compound; symmetry; system; theory; remark; theoretical E_gap [eV]; experimental value
ScGaN2; R-3m; -; HSE06; -; 2.65; -
Ba2NbO6Sc; No. 123; -; SCAN; -; 0.79; -
Ca3F8Sr; No. 221; +3% uniaxial strain along [111]; PBEsol+D3(BJ); -; 6.95; -
Hg4S2SeTe; No. 8; -; HSE06; doubtful: the step to a band edge, which was taken from another method's bands, may not hold here; 0.00; -
Fe2CoPt; R3m; -; r²SCAN; -; 0.00; -
CuInSi2O6; C2/c; -; PBE; -; 1.18; -
NaLiTa2O6; Cmmm; -; HSE03; -; 3.46; -
sphalerite (SZn); -; +1.6% uniaxial strain along [111]; HSE06; -; 3.07; unstrained SZn (sphalerite, F-43m): band gap = 3.6 eV
C2MnNb4S4; No. 10; +1% uniaxial strain along [100]; PBEsol; -; 0.00; -
GeSi; No. 8; +0.75% shear strain between [001] and [010]; SCAN; -; 0.72; Si0.5Ge0.5 (alloy, amorphous): optical gap = 1.43 eV (film, hydrogenated a-Si,Ge:H, about 50 at.% Ge, magnetron sputtered, Tauc plot)
AlBiLa2O6; No. 187; -; PBEsol0; -; 3.86; -
rock salt LuN; -; -; LDA; -; 0.00; band gap = 1.55 eV (rock-salt)
Cl3Cu4I; No. 215; -1% biaxial strain in the (111) plane; optB88-vdW; -; 0.64; -
Ge2Pt; No. 58; +1% biaxial strain in the (100) plane; optB88-vdW; -; 0.00; unstrained Ge2Pt (Pnnm): band gap = 0 eV (metallic, no gap)
wurtzite AlP; No. 186; -; WC; -; 1.84; AlP (zincblende, F-43m): band gap = 2.49 eV (0 K, indirect)
sulvanite Cu3NbS4; No. 215; -; GW (G₀W₀@PBE); -; 2.59; -
Sn3SSe2; P-3m1; at 3 GPa; PBE; -; 0.00; -
S5V2; No. 10; at 3 GPa; r2SCAN+rVV10; -; 0.00; -
C2Cr3N; No. 189; +0.8% biaxial strain in the (0001) plane; PBE; doubtful; 0.00; -
SeSn; -; 2D form, on the lattice of GeSe; GLLB-SC; -; 1.63; -
Li2CdSiS4; I-4; -1% uniaxial strain along [001]; HSE06@PBE; -; 4.17; unstrained Li2CdSiS4 (Pmn21): band gap = 3.76 eV
1T-ZrSe2; P-3m1; -; rev-vdW-DF2; -; 0.16; band gap = 1.18 eV
NaO; No. 189; -; PBE; -; 1.77; -
C2SiTi; No. 160; -0.75% biaxial strain in the (0001) plane; PBEsol; -; 1.21; -